HSE06 predicts that AlB₄N₅ [I4̄m2] (uniaxial strain ε = +2% along [110]) has a theoretical smallest direct gap of 4.985 eV.

PBEsol predicts that ordered Sn₀.₅Si₀.₅O₂ [Cmmm] has a theoretical smallest direct gap of 2.071 eV.

r2SCANh gives B1 AlN (at 5 gigapascals) a theoretical smallest direct gap of 7.655 eV. In experiments on AlN (F-43m), the smallest direct gap is 5.93 eV (film, spectroscopic ellipsometry).

HSE06 predicts that B4 ZnO (+1.6% (101̄0) biaxial strain) has a theoretical smallest direct gap of 2.245 eV. Measurements on unstrained ZnO (P63mc) find a band gap of 3.2 eV (bulk).

DD-r2SCANH gives CaHOF [R3m] (+0.8% (0001) biaxial strain) a theoretical smallest direct gap of 9.623 eV.

vdW-DF2 predicts that O1-NiO₂ (remark: doubtful: it relaxed to a cell whose proportions differ from the given one's by over 8%) has a theoretical smallest direct gap of 0.910 eV.

GW (G0W0 from LDA) gives SnSrRb₂S₄ [I4̄2m] a theoretical smallest direct gap of 3.840 eV.

GW (G0W0 from PBE) predicts that CuLa₂SbS₅ [Ima2] has a theoretical smallest direct gap of 2.572 eV. As measured, it has a band gap of 2.06 eV.